First-principles data

Pb3Si5 (Amm2) was studied in PBEsol, where its V/N equals 26 Å³ per atom.
NaYO2 (R-3m) was studied in PET-OMat-S (machine-learned potential), where its V/N equals 14 Å³ per atom. In the lab, NaYO2 (C2/c) shows a volume of 13.62 Å³/atom (diffraction).
Within GLLB-SC, ilmenite-type magnesium metagermanate (at a pressure of 6 GPa) is found to have a theoretical energy gap of 7.1 eV. Experimentally, MgGeO3 (Pbca) at ambient pressure has an optical gap of 5.68 eV (polycrystal, 295 K, diffuse reflectance).
Within PBEsol, Sb4Se2STe3 (Cm) (remark: doubtful: the average over energy may be far from the value at the Fermi level itself, and can even change the other way) is found to have an electronic density of states near the Fermi level (within about 0.2 eV) of 0.202 states/eV per atom.
Hf2ZrTiO8 (Amm2) was studied in PBE (remark: doubtful: it includes the strain energy of another functional's geometry), where its ΔH_f equals -3.3 eV per atom.
ordered Zr0.5Ti0.5Cl4 (P2) ((001) biaxial strain, ε = +0.5%) was studied in PBE+D3(BJ) (remark: doubtful), where its CBM effective mass equals 5.70 mₑ.
Within PBE, ordered Sr0.5Ca0.5O (Pnma) (remark: doubtful: it includes the strain energy of another functional's geometry) is found to have an energy per atom referenced to the P-6m2 structure of -33.66 meV per atom.
Within PBEsol, Mg3SeTe2 (P3m1) is found to have a CBM effective mass of 0.20 mₑ.